Simulation summary

Compound, Symmetry, Functional, Remark, Electronic DOS in a window of about ±0.2 eV centered on the Fermi energy [states/eV per atom], Spin polarisation of the electronic states near the Fermi level [%], Highest spin magnetic moment among all atomic sites [μ_B], observed
Fe3Ge, Fm-3m, HISS, "doubtful: the run may have ended in a false, metastable or unconverged electronic or spin state", 0.730, -75.58, 3.210, "Fe3Ge (Pm-3m): ordered moment = 2.2 μB (for Fe, magnetization and Mossbauer spectroscopy)"